Computed values

* Ca2CuO3 (space group Immm), (100) surface, 9.7 Å film: HSEsol computed electronic band gap 0.0 eV [observed: bulk Ca2CuO3 (Immm): band gap 1.7 eV (electron spectroscopy)]
* Mg3BeGe4P8 (space group C2): GW (G0W0 from r2SCAN) computed electronic band gap 2.0 eV
* (110) orthorhombic RbCsTe3 surface (space group Cmc21), film thickness 13.7 Å: HSE06 computed electronic band gap 1.6 eV
* (100) tetragonal Ga4Ba surface (space group I4/mmm), film thickness 13.6 Å: HSE06 computed electronic band gap 0.0 eV
* Ti3Cu2AgS8 (space group R-3m): LDA computed electronic band gap 0.0 eV
* CaRuIrSi2 (space group I-4m2), (100) surface, 4.1 Å film: r2SCAN+SOC computed electronic band gap 0.0 eV
* (100) orthorhombic Rh5Ge3 surface (space group Pbam), film thickness 8.1 Å: r2SCAN+D3(BJ)-ATM computed electronic band gap 0.0 eV [observed: bulk Rh5Ge3 (Pbam): band gap 0 eV (a metal, no gap)]
* Pd8AgZn2 (space group C2/m), (100) surface, 19.6 Å film: HSE06 computed electronic band gap 0.0 eV
* tetragonal Ga2Zr2Hf (space group P4/mbm): r2SCAN+rVV10 computed electronic band gap 0.0 eV
* (010) monoclinic Bi2ZnF8 surface (space group C2/m), film thickness 7.3 Å: HISS computed electronic band gap 6.5 eV
* (100) orthorhombic Ba2HgAsBi surface (space group Cmc21), film thickness 9.5 Å: HSE06 computed electronic band gap 0.6 eV
* (001) cubic Zn2Ti3N surface (space group P4132), film thickness 6.8 Å: HSE06 computed electronic band gap 0.0 eV